Calculations on CoFeLa [Imma] with r2SCAN yield a volume of 17 Å³ per atom. With r2SCAN+U, we obtain for Ni<sub>3</sub>Na<sub>2</sub>O<sub>5</sub> [P-1] a volume of 10 Å³ per atom. Calculations on CoNb4S8 [P63/mmc] with r2SCAN+rVV10 yield a volume of 18 Å³ per atom. With r2SCAN+rVV10, we obtain for antifluorite Li<sub>2</sub>S [Fm-3m] a volume of 15 Å³ per atom. Experimentally, it has a volume of 15.62 Å³/atom (diffraction). Calculations on Ta<sub>3</sub>Sr<sub>2</sub>NaO<sub>9</sub> [P-3m1] with r2SCAN yield a volume of 13 Å³ per atom. Calculations on VCa<sub>2</sub>O<sub>3</sub> [P-3m1] with HSE06 yield a volume of 12 Å³ per atom. With r2SCAN+rVV10, we obtain for SnSc<sub>2</sub>N [P6<sub>3</sub>/mmc] a volume of 17 Å³ per atom. With r2SCAN, we obtain for Hf<sub>2</sub>Y<sub>2</sub>O<sub>7</sub> pyrochlore a volume of 13 Å³ per atom. Calculations on BeMgSe<sub>2</sub> [I-42d] with r2SCAN yield a volume of 21 Å³ per atom. With r2SCAN, we obtain for TaTi<sub>4</sub>C<sub>4</sub> [C2/m] a volume of 12 Å³ per atom. Calculations on Fe<sub>3</sub>MnZr<sub>2</sub> [R-3m] with r2SCAN yield a volume of 15 Å³ per atom. Calculations on ScCu<sub>3</sub>O<sub>6</sub> [Cmmm] with HSE06 yield a volume of 10 Å³ per atom.